How well do first-principles methods describe C4H18N2O9P2 (P-1)?

Volume: calculated: r2SCAN+rVV10 8.25 Å³/atom | measured: 8.70 Å³/atom (diffraction)